DFT results

At the r²SCAN level, K2NaFeO3 (P-1) shows a bulk modulus of 51 GPa. According to r²SCAN, Pt3V2 (#139) has a bulk modulus of 227 GPa. According to r²SCAN, HRu (#225) has a bulk modulus of 298 GPa. At the r2SCAN+rVV10 level, ordered GeTe0.5Se0.5 (#166) shows a bulk modulus of 59 GPa. Measurements on GeTe0.5Se0.5 (alloy, R3m) find a bulk modulus of 43 GPa (synchrotron powder XRD in a diamond anvil cell). According to r²SCAN, Ge32RuSc15 (#8) has a bulk modulus of 87 GPa. According to r²SCAN, BaLaO6Ti2 (#123) has a bulk modulus of 189 GPa. According to r2SCAN+rVV10, YIn3S6 (P21/m) has a bulk modulus of 76 GPa. At the r²SCAN level, AlC3Mo2Nb2 (#194) shows a bulk modulus of 236 GPa.